Calculated properties

tetragonal Co2 Li1 Ni5 in P4/mmm | r²SCAN | calculated band gap 0.00 eV
rhombohedral Cd2 Ge1 O4 in R-3 | HSE | calculated band gap 2.84 eV [observed: Cd2 Ge1 O4 (amorphous): optical gap 3.4 eV]
orthorhombic Cu2 Sm2 Tl1 in Cmmm | r²SCAN (remark: 4f levels left out) | calculated band gap 0.00 eV
cubic ordered In0.75Al0.25P in P-43m | HSE | calculated band gap 2.02 eV [observed: In0.75Al0.25P (alloy, P63mc): band gap 2.05 eV (nanostructure, 300 K, cathodoluminescence)]
tetragonal ordered Mg0.25Zn0.75Te in I-42m | HSE | calculated band gap 2.39 eV [observed: Mg0.25Zn0.75Te (alloy, F-43m): band gap 2.4 eV (UV-vis-NIR transmittance)]
monoclinic P1 Se2 in C2 | HSE | calculated band gap 1.72 eV
monoclinic Bi2 Sb1 Te2 in C2/m | HSE (remark: without spin-orbit coupling) | calculated band gap 0.12 eV
antiperovskite Sr3SnO in Pm-3m | QSGW | calculated band gap 0.37 eV
orthorhombic Ba3 Cl2 Ge1 in Immm | HSE | calculated band gap 0.00 eV
T2-MgAl2C2 | HSE | calculated band gap 2.50 eV
tetragonal Al5 Cu1 Te8 in P-42m | HSE06+D3 | calculated band gap 1.52 eV
tetragonal Bi1 La1 O1 Se2 in P4/nmm | HSE | calculated band gap 1.03 eV
triclinic La4 Mg1 O12 Ti3 in P-1 | r²SCAN | calculated band gap 0.00 eV
Mg2CdZnSe4 in I-42m | HSE | calculated band gap 2.72 eV
triclinic Ag1 F48 Ru8 Sr7 in P-1 | r²SCAN | calculated band gap 0.00 eV
monoclinic Cu4 Dy4 K2 Se9 in C2/m | HSE (remark: 4f levels left out) | calculated band gap 1.55 eV
monoclinic Co2 Zr5 in C2/c | revTPSS | calculated band gap 0.00 eV
orthorhombic Ge1 Ir2 Sm2 in Immm | r²SCAN (remark: 4f levels left out) | calculated band gap 0.00 eV
Ga2SiTe in I-42d | DD-r²SCANH with spin-orbit coupling | calculated band gap 1.28 eV
Ca3Al8RhO16 in Cm | HSE | calculated band gap 3.42 eV
orthorhombic B1 Ga1 Mg1 O4 in Pnma | HSE | calculated band gap 5.28 eV
ReO3-type UO3 | HSE | calculated band gap 3.24 eV [observed: band gap 2.17 eV (experimental value quoted from Idriss)]
Ca2HgZnS4 in I-42m | HSE | calculated band gap 2.54 eV
defect chalcopyrite ZnGa2Te4 in I-4 | HSE | calculated band gap 1.90 eV [observed: band gap 1.35 eV (defect chalcopyrite, 298 K)]